Computed values

Crystal	Symmetry	System	Theory	Result	experimental value
pyrochlore iridate Y$_2$Ir$_2$O$_7$ (111) surface	-	-	RPBE	energy of adsorption of CO (GGA-RPBE) -2.219 eV	-
Ho6HfTa5N12	P-62m	-	r2SCAN	ρ$_{calc}$ 12.88 g/cc; energy above the convex hull of competing phases 28 meV atom⁻¹; N(E$_F$) 0.11 per eV per atom	-
nickel titanium trioxide	R3c	-	r²SCAN+U	maximum on-site magnetic moment 1.67 Bohr magnetons; magnetisation μ$_{0M}$ 0.00 T; E(lowest non-FM order) − E(FM) -7 meV per magnetic atom	NiTiO3 (ilmenite, R-3): ordered moment = 2.25 μB (for Ni); NiTiO3 (R-3): saturation moment per atom = 0.446 μB (in a saturating field, 1.5 K, pulsed-field magnetisation)
CdZn4Te4Se	Imm2	interstitial Mg	r²SCAN+rVV10	change in the cell's net magnetic moment due to a single magnesium interstitial 0.00 Bohr magnetons	-